Calculations on TaCo$_{3}$ in R-3m, No. 166 (+2.4% (0001) biaxial strain, out-of-plane dimension fixed) with DFT (PBEsol) yield a DOS within ~0.4 eV of E$_{F}$ of 1.166 states/eV per atom, an elastic strain energy of 25.10 meV per atom and an avg. in-plane stress (+ = tension) of 13.77 GPa. Calculations on a two-dimensional crystal of tin(II) sulfide (keeping the SnSe lattice) with r2SCAN meta-GGA (remark: doubtful: it relaxed to a cell whose proportions differ from the given one's by over 8%) yield a minimum optical phonon frequency ω$_{min}$ at the Γ point (imaginary modes negative) of 61.32 cm⁻¹. Calculations on HfWCSi in R3m, No. 160 (biaxially strained by -2% in the (0001) plane) with PET-OMAD-S (machine-learned potential) yield a volume of 13.7 Å3/atom. With DFT (PBE), we obtain for TiW in Cmmm, No. 65 a lattice parameter a of 3.173 Å, a lattice parameter b of 4.550 Å, a lattice parameter c of 4.485 Å, a density of 11.88 g/cm^3, a mean nearest-neighbour distance of 2.747 Å and a shortest center-to-vertex distance in the W coordination polyhedron of 2.747 Å. With DFT (PBEsol), we obtain for AgTiS$_{2}$ in C2/m, No. 12 a density of 4.991 g/cm^3, a mean nearest-neighbour distance of 2.381 Å, a lattice parameter a of 15.43 Å, a lattice parameter b of 3.322 Å, a lattice parameter c of 5.753 Å and a lattice parameter β (conventional cell) of 97.22 deg. With r2SCAN meta-GGA, we obtain for ordered Sn$_{0.1}$Si$_{0.9}$ in I-4, No. 82 (keeping the GeSi$_{9}$ lattice) an orientationally averaged effective hole mass (harmonic average) of 0.219 m0. With GFN1-xTB (tight binding), we obtain for Bi$_{3}$SbTe$_{6}$ in R3m, No. 160 (biaxially strained by -2.4% in the (0001) plane) a volume of 29.6 Å3/atom. Calculations on a two-dimensional crystal of zirconium(IV) sulfide (under an in-plane biaxial strain of +0.75%) with DFT-LDA yield a minimum optical phonon frequency ω$_{min}$ at the Γ point (imaginary modes negative) of 160.3 cm⁻¹. With PBE+rVV10L, we obtain for LaIr$_{3}$Si$_{2}$ in P6/mmm, No. 191 an E$_{f}$ of -0.93 eV per atom. Calculations on ordered Co$_{2}$Si$_{0.75}$Ge$_{0.25}$ in Pm, No. 6 (biaxially strained by +1.5% in the (001) plane) with r2SCAN meta-GGA yield a DOS within ~0.4 eV of E$_{F}$ of 0.665 states/eV per atom, a DOS spin polarization near E$_{F}$ of -40.28 % and a maximum site-projected spin moment of 1.189 Bohr magnetons. With DFT-LDA, we obtain for K$_{2}$Sn$_{2}$Se$_{5}$ in C2/c, No. 15 an orientationally averaged effective hole mass (harmonic average) of 0.800 m0. Calculations on Er4Co7Ga6 in Im-3m with DFT (PBE) (remark: 4f levels left out) yield a calculated band gap on the k-point mesh, which may exceed the true gap (0 if below 0.1 eV) of 0.00 eV. Calculations on PtCu$_{5}$Sn$_{6}$ in C2/m, No. 12 (biaxially strained by +1% in the (001) plane) with DFT (PBEsol) yield a distance from tin to the furthest atom in its first coordination sphere of 2.751 Å and a lattice strain Δd/d$_{0}$ of the (001) planes of -0.891 %. With MACE-MPA-0 (machine-learned potential), we obtain for stannite copper zinc silicon selenide a volume of 21.9 Å3/atom. With PET-MAD-S 1.6 (machine-learned potential), we obtain for ordered YIn$_{0.5}$Ga$_{0.5}$S$_{3}$ in P-6m2, No. 187 (under 3 GPa pressure) a volume of 22.9 Å3/atom. With DFT (PBE), we obtain for ordered In$_{0.5}$Ga$_{0.5}$As in R3m, No. 160 (biaxially strained by -4.5% in the (0001) plane) a lattice parameter a of 4.034 Å, a lattice parameter c of 42.48 Å, a density of 5.564 g/cm^3, a mean nearest-neighbour distance of 2.514 Å, a shortest center-to-vertex distance in the Ga coordination polyhedron of 2.474 Å and a distance from gallium to the furthest atom in its first coordination sphere of 2.490 Å. With DFT (PBE), we obtain for TlReS$_{4}$ in I4$_{1}$/amd, No. 141 a lattice parameter a of 6.684 Å, a lattice parameter c of 16.94 Å, a density of 4.554 g/cm^3, a mean nearest-neighbour distance of 2.361 Å, a shortest center-to-vertex distance in the S coordination polyhedron of 2.155 Å and a distance from sulfur to the furthest atom in its first coordination sphere of 2.155 Å. With GFN1-xTB (tight binding), we obtain for rock-salt GaP in Fm-3m a volume of 18.7 Å3/atom. In experiments on GaP (F-43m), the volume is 20.24 Å³/atom (diffraction). With PBE+rVV10L, we obtain for ordered AlP$_{0.5}$Sb$_{0.5}$ in P-4m2, No. 115 a calculated E$_{g}$^dir of 0.573 eV. Calculations on h-BN-type magnesia with WC yield an E$_{f}$ of -2.78 eV per atom. Experiment gives MgO (Fm-3m) a formation enthalpy of -601.6 kJ/mol, or -3.118 eV/atom (298 K, microcrystal). Calculations on ordered CdS$_{0.4}$Se$_{0.2}$Te$_{0.4}$ in R3m, No. 160 with DFT (PBEsol) yield an E$_{f}$ of -0.48 eV per atom. With GFN1-xTB (tight binding), we obtain for Al$_{7}$N$_{2}$P$_{3}$As$_{2}$ in Cm, No. 8 (remark: without LO-TO splitting) a top zone-centre optical mode of 491 cm⁻¹. Calculations on LaY$_{2}$LuO$_{6}$ in Pm, No. 6 with DFT (PBEsol) yield a polycrystalline shear modulus in the Voigt-Reuss-Hill approximation of 43.08 GPa and a VRH Young's modulus of 117.3 GPa. With DFT-LDA, we obtain for Mg$_{2}$Bi in P6/mmm, No. 191 a mean carrier speed at the Fermi energy of 8.804 10⁵ m/s. Calculations on BaPbZr$_{2}$O$_{6}$ in I-42m, No. 121 with revTPSS yield an orientationally averaged effective hole mass (harmonic average) of 1.181 m0. With SevenNet-l3i5 (machine-learned potential), we obtain for MnCoAsBr in P3m1 (at 4 GPa) a volume of 15.3 Å3/atom. With PET-MAD-S 1.6 (machine-learned potential), we obtain for In3Al5Sb8 in P3m1 a compression modulus of 48 GPa. Calculations on La$_{3}$Ge$_{2}$N$_{3}$O$_{4}$ in Immm, No. 71 with DFT (PBE) yield an average electron effective mass of 0.27 m0. Calculations on Fe2Co4InAl in R-3m (+3.6% biaxial strain in the (0001) plane) with DFT (PBEsol) (remark: doubtful) yield a DOS within ~0.2 eV of E$_{F}$ of 0.310 states/eV per atom and a DOS spin polarization near E$_{F}$ of 39.35 %. Calculations on FeCoPt$_{2}$ in Fm-3m, No. 225 with r2SCAN meta-GGA (remark: not the ground state) yield a DOS within ~0.2 eV of E$_{F}$ of 0.669 states/eV per atom, a mean carrier speed at the Fermi energy of 4.292 10⁵ m/s, a DOS spin polarization near E$_{F}$ of -63.19 % and a maximum site-projected spin moment of 3.284 Bohr magnetons. Calculations on MgCu2-type SrAl$_{2}$ with DFT (PBEsol) yield a DOS within ~0.2 eV of E$_{F}$ of 0.488 states/eV per atom. Calculations on YBa2Cu3O7 in Pmmm (-0.5% biaxial strain in the (001) plane) with r2SCAN meta-GGA yield a DOS within ~0.4 eV of E$_{F}$ of 0.238 states/eV per atom, an elastic strain energy of 0.663 meV per atom and an avg. in-plane stress (+ = tension) of -1.643 GPa.